First-principles data

Formula & Symmetry & System & experiment & Functional & Remark & Result \\
\hline
θ-TaN & P-6m2 & -4.5% biaxial strain in the (0001) plane & unstrained TaN (P-6m2): volume = 10.78 Å³/atom (diffraction) & DFT-PBE & - & cell volume per atom 10.0 Å³/atom \\
Sn$_3$SSe$_5$ & - & two-dimensional crystal & - & DFT-PBE & - & nearest-neighbor distance averaged over all atoms 2.696 Å; distance between the outermost atomic planes 3.240 Å; length of lattice vector a 3.844 Å; lattice parameter b 19.94 Å; ⟨d$_{NN}$⟩ (Sn site, 6-fold coordination) 2.720 Å \\
CoNiSi$_4$ & No. 123 & pressurized to 1.5 GPa & - & DFT-PBEsol & - & theoretical bandgap 0.00 eV \\
15R-SiC & No. 160 & +2.4% biaxial strain parallel to (0001) & unstrained SiC (P3m1): volume = 10.35 Å³/atom (diffraction) & Vashishta (force field) & - & cell volume per atom 10.6 Å³/atom \\
Hf8O13 & R-3 & +0.8% biaxial strain in the (10-10) plane & - & PET-MAD-S 1.6+D3(BJ) (machine-learned potential) & - & E(ε) − E(0) 1.245 meV/atom; average in-plane stress (tensile positive) 1.759 GPa \\
GaBP$_2$ & No. 115 & - & - & DFT-PBEsol & - & frequency of the lowest Γ-point optical mode (negative values denote imaginary frequencies) 164.0 cm⁻¹ \\
Ga2AlNAs2 & Cm & - & - & DFT-r2SCAN & - & heat of formation -0.47 eV atom⁻¹ \\
Ge2BiSbTe5 & Cm & - & - & DFT-r2SCAN & - & cell volume per atom 32.8 Å³/atom \\
Ca$_2$Y$_2$CAs$_2$ & No. 187 & +4.5% [0001]/[1$\bar{1}$00] shear strain & - & PET-OMat-S (machine-learned potential) & - & E(ε) − E(0) 4.234 meV/atom; shearing stress 1.149 GPa \\
InGaSb$_2$ & No. 156 & - & - & DFT-PBEsol & - & heat of formation -0.08 eV atom⁻¹ \\
ScAl$_5$N$_6$ & No. 156 & - & - & DFT-PBEsol & - & bulk elastic modulus 188 GPa \\
InGaAlSb$_3$ & No. 156 & - & - & MACE-MPA-0 (machine-learned potential) & without LO-TO splitting & highest optical phonon frequency at Γ 285 cm⁻¹ \\
LiBeAs & No. 194 & - & - & DFT-PBE & - & elastic stiffness coefficient c$_{13}$ 10.36 GPa; elastic stiffness coefficient c$_{33}$ 45.91 GPa; elastic stiffness coefficient c$_{44}$ 17.18 GPa; Poisson's ratio (Voigt–Reuss–Hill average) 0.210; longitudinal acoustic velocity (polycrystalline average) 5.479 km s⁻¹; shear sound speed (polycrystalline) 3.319 km s⁻¹ \\
LaAs & F-43m & - & LaAs (Fm-3m): volume = 29.09 Å³/atom (diffraction) & DFT-PBE & - & cell volume per atom 39.4 Å³/atom \\
TiNbCo$_6$ & No. 194 & - & - & DFT-PBE & - & cell volume per atom 12.0 Å³/atom \\
TiVFe$_2$ & No. 123 & - & - & DFT-PBE & - & D(E) averaged from about 0.2 eV below to about 0.2 eV above E$_F$ 0.924 states/eV per atom; mean Fermi velocity ⟨v$_F$⟩ 2.529 10⁵ m/s; spin polarization near the Fermi level 60.65 %; largest atomic spin magnetic moment 0.552 μB \\